Simulation summary

K3Sr7V3O12(SO4)3F2 [P3]
functional: HSE
E_f: -2.6 eV per atom

tetragonal Cu₄TbAg₄K₃Rb₂F₃₂ [No. 75]
functional: HSE
remark: 4f levels left out
calculated smallest direct gap: 3.66 eV

orthorhombic IrMg₂O₄ [No. 65]
functional: r²SCAN
volume: 11 Å3/atom

cubic CoRe₃ [No. 223], (100) face, no spin
functional: GGA-PBEsol
surface energy per unit area: 3.4 J/m^2

rhombohedral Ni₉ZrHf₂ [No. 166], (022̄1) face, no spin
functional: r²SCAN
workfunction: 4.4 eV

monoclinic PtSr₃N₂S₂ [No. 14]
functional: r²SCAN
net magnetic moment μ: 0.0 μ_B/atom

monoclinic GeNbSbO₅ [No. 14]
functional: r²SCAN+rVV10
E_f: -2.1 eV per atom

anatase-type ZrO₂
functional: r²SCANh
calculated smallest direct gap: 5.60 eV
ρ_calc: 4.78 g/cm^3
measured: ZrO2 (monoclinic, P21/c): smallest direct gap = 5.3 eV (electron energy loss spectroscopy); ZrO2 (α, P21/c): density = 5.68 g/cm³

orthorhombic MoBa₂N₂ [No. 59]
functional: r²SCAN
ρ_calc: 6.07 g/cm^3
energy above the lowest-energy combination of other phases: 194 meV/atom
E_coh: 4.53 eV per atom
electronic density of states at the Fermi level N(E_F): 0.17 per eV per atom

hexagonal MnHf₅Sb₃ [No. 193], (112̄0) face
functional: r²SCAN
surface energy per unit area: 1.3 J/m^2

cubic CoMo₃ [No. 223], double counting: fixed, bands: r2scan, kelvin: 600
functional: r²SCAN+DMFT at 600 K with a fixed double counting
relative DMFT spectral weight of the magnetic ions at the poorer gap edge (taken as 0 for no gap or a gap set by a wide band): 0.00 %

orthorhombic Al₃Ir₂La [No. 63]
functional: the RPA on formation and cohesion (on r²SCAN's orbitals)
RPA energy of formation ΔE_f: -0.85 eV per atom